Computed values

## SrPbCl2I2 in P-1
LDA results
theoretical band gap: 2.79 eV

## orthorhombic AlBiO₄ in Cmmm, #65
HSE12 results
theoretical band gap: 2.35 eV

## tetragonal Zr₂AgSi in P4/mmm, #123
HISS results
theoretical band gap: 0.00 eV

## orthorhombic ordered GaBr₀.₅Cl₀.₅ in Amm2, #38
PBEsol0 results
theoretical band gap: 1.48 eV

## tetragonal MgHg₂ZnSe₄ in P4̄2m, #111
HSEsol results
theoretical band gap: 1.16 eV

## zincblende CdTe
SCAN+rVV10 results
theoretical band gap: 0.97 eV
experiment: band gap = 1.44 eV (β, 300 K)

## herzenbergite (SnS)
ωB97X results
theoretical band gap: 5.37 eV
experiment: band gap = 1.16 eV (orthorhombic (GeS-type, Pnma), single crystal, 20 K, x-polarised optical absorption)

## monoclinic BePbS₂ in C2/m, #12
HSE06 results
theoretical band gap: 0.76 eV

## tetragonal AgCr₂BiBr₈ in I422, #97
HSE06 results
remark: not the ground state
theoretical band gap: 2.79 eV

## orthorhombic AlB₂N₃ in Imm2, #44, ε = -1.5% along [010], all other strain components zero
HSEsol results
theoretical band gap: 4.37 eV

## trigonal Zr₃S₂Se₄ in P3m1, #156
rVV10 results
theoretical band gap: 0.33 eV

## Ba2Cd6BiSb in Amm2, on the lattice of Ba2In6BiSb
HSE06 results
theoretical band gap: 0.00 eV

## orthorhombic ordered PdGe₀.₅Si₀.₅ in Pmc2₁, #26, in the Ni₂GeSi lattice
r2SCAN+rVV10 results
theoretical band gap: 0.00 eV

## tetragonal BeZnSe₂ in P4̄m2, #115, -2% axial strain in the [001] direction
B1WC results
theoretical band gap: 3.40 eV

## cubic GaSb, under 3 GPa
LDA results
theoretical band gap: 0.44 eV
experiment: GaSb (zincblende, F-43m) at ambient pressure: band gap = 0.81 eV (4 K)

## cubic CsKSe in F4̄3m, #216
r2SCANh results
theoretical band gap: 2.70 eV

## CrB-type SrSi in Cmcm, #63
HISS results
theoretical band gap: 0.00 eV

## hexagonal RuZn₂Al₆ in P6̄2m, #189
rev-vdW-DF2 results
theoretical band gap: 0.00 eV

## tetragonal Na₂AlGaS₄ in I4̄, #82
HSE06 results
theoretical band gap: 4.32 eV

## tetragonal Cd₂Zn₂SeTe₃ in P4̄m2, #115
BEEF-vdW results
theoretical band gap: 0.58 eV

## SrCaPI in R3m
HSE12s results
theoretical band gap: 2.34 eV

## trigonal Sn₃SeTe₂ in P3̄m1, #164
PBEsol results
theoretical band gap: 0.00 eV

## triclinic NSe₂O in P1̄, #2
HSE06+D3(BJ) results
theoretical band gap: 1.68 eV

## K2TlTaSe4 in I-42m, on the lattice of Rb2TlTaSe4
DD-r2SCANH results
theoretical band gap: 3.78 eV

## 3R-InSe, -3% (0001) biaxial strain, out-of-plane dimension fixed
HSEsol results
theoretical band gap: 1.51 eV
experiment: unstrained InSe (rhombohedral, R3m): band gap = 1.32 eV (indirect)

## cubic Rb₃PTe₄ in I4̄3m, #217
HLE17 results
theoretical band gap: 1.21 eV

## hexagonal LiSrP in P6₃/mmc, #194, in the LiSrAs lattice
HSE06 results
theoretical band gap: 2.10 eV

## orthorhombic KCaI₂Br in Cmcm, #63
LDA results
theoretical band gap: 3.54 eV

## orthorhombic GeSi₄C in Imm2, #44
r2SCAN results
theoretical band gap: 0.00 eV

## monoclinic Ba₃SrHf₂S₈ in C2, #5
HISS results
theoretical band gap: 4.30 eV

## tetragonal Ti₂VAg in P4₂/mmc, #131
PBEsol results
theoretical band gap: 0.00 eV

## monoclinic ordered SnS₀.₆Te₀.₄ in C2/m, #12
HISS+SOC results
remark: doubtful: so small a gap may close between the k-points
theoretical band gap: 0.03 eV